Simulation summary

BiCa$_2$O$_6$Ta (I4/m)
functional: DFT-LDA
theoretical band gap: 2.34 eV

O$_4$SiZr (Cmmm)
functional: GGA-PBEsol
average volume per atom: 10.3 Å³/atom
expt.: O4SiZr (I41/amd): volume = 10.93 Å³/atom (diffraction)

2H-CSi (P6$_3$mc)
functional: PBE+D3(BJ)
E$_f$: -0.28 eV atom⁻¹
expt.: CSi (phase not stated): formation enthalpy = -65.3 kJ/mol, or -0.338 eV/atom (298 K, marked uncertain)

anticotunnite Cs$_2$S
functional: GGA-PBEsol
remark: doubtful
harmonic mean of the directional hole effective masses: 1.728 mₑ

ordered PbZr$_{0.5}$Ti$_{0.5}$O$_3$ (Amm2)
functional: mBJ
theoretical smallest valence-to-conduction band gap at the same k-point: 3.337 eV

IrLi$_4$O$_6$Ru (C2), (010) in-plane biaxial strain of +2.4%
functional: GGA-PBE
average volume per atom: 9.5 Å³/atom

ordered Cd$_{0.5}$Hg$_{0.5}$S (P3m1), (0001) in-plane biaxial strain of +0.75%
functional: Stillinger-Weber (force field)
remark: without LO-TO splitting
highest-frequency Γ mode without LO–TO splitting: 367 cm-1

HLi$_2$N (R3m)
functional: GGA-PBE
average volume per atom: 8.4 Å³/atom